{"formula": "Ga2AlN2As", "sg": "P3m1, no. 156", "case": "Sn substituting for Al, 1-in-4 replacement", "xc": "SCAN", "N(E) within ~0.4 eV of E_F [states/eV per atom]": 0.159}
{"formula": "TaNbC", "sg": "P3m1", "case": "neutral Ta interstitial, 27-atom cell", "xc": "DFT-PBEsol", "N(E) within ~0.4 eV of E_F [states/eV per atom]": 0.393}
{"formula": "CoAgAl2 (110) surface", "sg": "P4/mmm, no. 123", "case": "t_film = 8.1 Å", "xc": "DFT-PBEsol", "N(E) within ~0.2 eV of E_F [states/eV per atom]": 0.499}
{"formula": "SnSi4C5", "sg": "R3m", "case": "Ge substituting for Si (site 4 of 4), 1 in 28", "xc": "PBE0+D3(BJ)", "calculated maximum bandgap in the neighbourhood of the Fermi energy [eV]": 2.559, "calculated gap between the highest occupied and lowest unoccupied levels [eV]": 2.559}
{"formula": "chalcopyrite magnesium silicon phosphide", "case": "neutral vacancy on the P sublattice, 32-atom supercell", "xc": "DFT (r2SCAN)", "net spin magnetic moment per cell [μB]": 1, "largest atomic spin magnetic moment [μB]": 0.116}
{"formula": "Cs2HF (11-20) surface", "sg": "R-3m, no. 166", "case": "t_film = 4.4 Å", "xc": "HSE06@PBE", "electron affinity χ [eV]": 0.6}
{"formula": "SiGe7", "sg": "P-43m", "xc": "DFT-PBE", "a-axis lattice constant [Å]": 5.721}
{"formula": "AlSb", "sg": "F-43m", "case": "(110) surface, 8.7 Å film", "experiment": "ionisation energy = 5.22 eV (single crystal, (110) face, 2e+17 carriers per cm³, 300 K, p-type, photoemission threshold)", "xc": "DFT-PBE", "E_vac − E_VBM [eV]": 4.7}
{"formula": "ordered Al0.5Ga0.5N (11-20) surface", "sg": "P3m1, no. 156", "case": "t_film = 7.9 Å", "xc": "DFT-PBE", "E_vac − E_VBM [eV]": 5.7}
{"formula": "Mg2CdZn3S3Se3", "sg": "P31m, no. 157", "xc": "DFT-PBE", "bulk modulus [GPa]": 53}
{"formula": "Sr2GaVO6", "sg": "Fm-3m", "case": "neutral V vacancy, 40-atom cell", "xc": "DFT-PBE", "remark": "doubtful: the moment doesn't fit the electron count, so bands are partly filled on this k-mesh", "net spin magnetic moment per cell [μB]": 4.333, "largest atomic spin magnetic moment [μB]": 0.398}
{"formula": "rock-salt magnesium oxide", "experiment": "volume = 9.34 Å³/atom (296 K, diffraction)", "xc": "revTPSS", "cell volume per atom [Å³ per atom]": 9}
{"formula": "ordered Zr0.5Ti0.5O2 (001) surface", "sg": "P2/c, no. 13", "case": "t_film = 10.2 Å", "xc": "SevenNet-l3i5 (machine-learned potential)", "surface energy σ [J/m^2]": 0.9}
{"formula": "Sn2Ge2Te3Se", "sg": "Cm, no. 8", "xc": "DFT (r2SCAN)", "cell volume per atom [Å³ per atom]": 29}
{"formula": "ordered In0.5Ga0.5N (11-20) surface", "sg": "P3m1, no. 156", "case": "t_film = 5.0 Å", "xc": "vdW-DF2", "remark": "doubtful: it includes the strain energy of another functional's geometry", "surface energy σ [J/m^2]": 1.3}
{"formula": "strontium nitride chloride", "sg": "R-3m, no. 166", "case": "In substituting for Sr, 1-in-14 replacement", "xc": "DFT-PBE", "substitution energy [eV]": 2.0}
{"formula": "Sc2InN3", "sg": "Immm, no. 71", "xc": "DFT (LDA)", "remark": "doubtful: it includes the strain energy of another functional's geometry", "E_f [eV atom⁻¹]": -1.6}
{"formula": "w-boron nitride (10-10) surface", "case": "t_film = 11.0 Å", "xc": "DFT (r2SCAN)", "E_vac − E_VBM [eV]": 6.6}
{"formula": "CoFe (11-20) surface", "sg": "P-6m2, no. 187", "case": "t_film = 7.5 Å", "xc": "DFT-PBEsol", "remark": "not the ground state", "N(E) within ~0.2 eV of E_F [states/eV per atom]": 0.951, "largest atomic spin magnetic moment [μB]": 2.950}
{"formula": "tin monosulfide (110) surface", "sg": "Pnma, no. 62", "case": "t_film = 5.6 Å", "experiment": "SnS (Pnma): ionisation energy = 4.71 eV (single crystal, 300 K, XPS)", "xc": "WC", "E_vac − E_VBM [eV]": 5.0}
{"formula": "Ta5NbN6", "sg": "Cm", "case": "neutral Ta vacancy (site 3 of 4), 24-atom cell, from the pure elements", "xc": "DFT (r2SCAN)", "ΔE_f [eV]": 4.4}
{"formula": "Sr2SeS", "sg": "P4/mmm", "case": "(110) surface, 12.4 Å film", "xc": "PET-OMat-S (machine-learned potential)", "surface energy σ [J/m^2]": 0.3}
{"formula": "BiSbSTe2", "sg": "Cm, no. 8", "xc": "DFT-PBEsol", "cell volume per atom [Å³ per atom]": 30}
{"formula": "baddeleyite-type TiO2", "sg": "P21/c", "case": "(001) surface, 9.9 Å film", "experiment": "bulk TiO2 (anatase, I41/amd): band gap = 3.2 eV (bulk)", "xc": "LDA+U", "remark": "doubtful: the cells may differ in a second way, such as a distortion that only some of them made, so their differences needn't come from the stated change", "calculated bandgap [eV]": 3.1}